First-principles data

| Formula | Symmetry | System | Method | Remark | Result | observed |
|---|---|---|---|---|---|---|
| NiRb<sub>3</sub>O<sub>3</sub> | P2<sub>1</sub>/c | - | r²SCAN | - | net magnetization 0.00 μB/atom | - |
| Ca<sub>2</sub>SbI | P3m1 | - | GGA-PBEsol | - | lowest optical-branch frequency at the BZ center (negative for an imaginary mode) 50.50 cm⁻¹ | - |
| K3As | P63/mmc | on the lattice of K3P | PBEsol0 | - | calculated band gap 1.48 eV | - |
| InNaF<sub>4</sub> | R-3m | - | SevenNet-0 (machine-learned potential) | - | atomic volume 13.4 A^3/atom | - |
| SnSiO4 | Cmmm | +1% uniaxial strain along [100] | GGA-PBE | - | atomic volume 10.3 A^3/atom | - |
| MnBiO<sub>3</sub> | R3c | - | GGA-PBEsol | - | net magnetization 0.80 μB/atom | MnBiO3 (monoclinic distorted perovskite, C2/c): saturation moment per atom 0.784 μB (magnetization) |
| NbBiO<sub>4</sub> | P-4m2 | - | SevenNet-0 (machine-learned potential) | - | atomic volume 12.8 A^3/atom | NbBiO4 (P-1): volume 13.55 Å³/atom (diffraction) |
| RbCsH<sub>2</sub> | P4/mmm | - | PET-OMat-S (machine-learned potential) | - | lowest optical-branch frequency at the BZ center (negative for an imaginary mode) 16.29 cm⁻¹ | - |
| Ag2CuSn | P3m1 | at 10 GPa | r²SCAN | - | electronic density of states near the Fermi level (within about 0.2 eV) 0.278 states/eV per atom | - |
| AlNa<sub>5</sub>Se<sub>2</sub>S<sub>2</sub> | P2<sub>1</sub> | - | GGA-PBE | doubtful: it includes the strain energy of another functional's geometry | formation enthalpy -1.13 eV/atom | - |
| W<sub>3</sub>Ta<sub>2</sub>Ge<sub>2</sub>Si<sub>8</sub> | Fmm2 | +3% biaxial strain in the (001) plane | optB88-vdW | - | electronic density of states near the Fermi level (within about 0.4 eV) 0.264 states/eV per atom | - |
| PbBeSTe | R3m | +1.2% uniaxial strain along [11-20] | rev-vdW-DF2 | - | average electron speed at the Fermi level 11.02 10⁵ m/s; strain-induced change in total energy 0.051 meV atom⁻¹; σ<sub>uniaxial</sub> (tensile > 0) 0.093 GPa | - |
| MgHgSeTe | R3m | - | PET-MAD-S 1.6+D3(BJ) (machine-learned potential) | - | bulk modulus K 43 GPa | - |
| ZnSn<sub>2</sub>O<sub>3</sub> | Cmm2 | - | r2SCAN+D3(BJ) | - | average electron effective mass 0.49 m_0 | - |
| Ga2YN3 | Immm | - | r²SCAN | - | average electron effective mass 0.14 m_0 | - |
| fcc Ni | - | - | GGA-PBE | - | net magnetization 0.63 μB/atom | saturation moment per atom 0.6 μB (bulk value) |
| Al2SeS | R3m | - | SevenNet-l3i5+D3(BJ) (machine-learned potential) | - | lowest optical-branch frequency at the BZ center (negative for an imaginary mode) 59.22 cm⁻¹ | - |
| WTaSe<sub>4</sub> | C2/m | +3% biaxial strain in the (100) plane | PBE+D3(BJ) | - | strain-induced change in total energy 22.79 meV atom⁻¹; mean in-plane stress (negative in compression) 5.744 GPa | - |
| 8H-ZnS | P6<sub>3</sub>mc | - | r²SCAN | - | hole effective mass (harmonic mean over directions) 0.439 m_0 | ZnS (phase not stated): hole mass 0.59 m_e |
| VBa<sub>3</sub>O<sub>5</sub> | I4/mcm | - | GGA-PBE | - | net magnetization 0.11 μB/atom | - |
| Al<sub>2</sub>Ru | I4/mmm | at 10 GPa | GGA-PBEsol | without LO-TO splitting | ω<sub>max</sub>(Γ) 479 cm⁻¹ | - |
| GeBi<sub>2</sub>Te<sub>4</sub> | - | two-dimensional crystal | PW91 | - | hole effective mass (harmonic mean over directions) 0.530 m_0 | - |
| HfAl<sub>2</sub>SrO<sub>6</sub> | Imm2 | +1.6% biaxial strain in the (001) plane | r²SCAN | - | hole effective mass (harmonic mean over directions) 1.270 m_0 | - |
| PbC3 | P-4m2 | - | SCAN | - | formation enthalpy 1.63 eV/atom | - |
| MgZnO2 | P3m1 | +0.5% biaxial strain in the (0001) plane | MACE-MPA-0 (machine-learned potential) | - | atomic volume 12.3 A^3/atom | - |
| TiTa | I41/amd | - | GGA-PBEsol | - | D<sub>calc</sub> 11.15 g cm⁻³; ⟨d<sub>NN</sub>⟩ 2.808 angstrom; cell parameter a 6.481 angstrom; cell parameter along the c axis 6.492 angstrom; average Ta-site bond length (8 nearest neighbors) 2.808 angstrom | - |
| Al<sub>4</sub>NPAs<sub>2</sub> | R3m | - | PET-OMat-S (machine-learned potential) | - | C<sub>44</sub> 35.82 GPa; Hill-averaged Poisson ratio 0.327; empirical Vickers hardness estimate 4.786 GPa; polycrystalline longitudinal sound velocity 6.159 km/s; transverse elastic wave velocity in the polycrystal 3.126 km/s; elastic Debye temperature θ<sub>D</sub> 388.4 K | - |
| NiCoFePd | Pmm2 | - | r²SCAN | - | electronic density of states near the Fermi level (within about 0.2 eV) 0.738 states/eV per atom; average electron speed at the Fermi level 3.372 10⁵ m/s; spin polarization near the Fermi level -61.84 %; largest local spin magnetic moment μ<sub>spin</sub> 3.012 μ_B | - |
| In4TeSeS2 | - | free-standing 2D crystal, uniaxial strain ε_yy = +2%, y in-plane and ⊥ shortest lattice vector | GGA-PBEsol | doubtful | E<sub>vac</sub> − E<sub>VBM</sub> 5.81 eV | - |
| RuCoAl2 | P4/mmm | - | GGA-PBE | - | electronic density of states near the Fermi level (within about 0.2 eV) 0.571 states/eV per atom; average electron speed at the Fermi level 3.818 10⁵ m/s | - |
| MnAgAl2 | P4/mmm | - | r²SCAN | doubtful: it includes the strain energy of another functional's geometry | formation enthalpy -0.18 eV/atom | - |
| MoSe<sub>2</sub> | - | two-dimensional crystal, +2.4% uniaxial strain in its plane, at right angles to a shortest lattice vector, other dimensions held | GGA-PBEsol | - | EA 3.95 eV | - |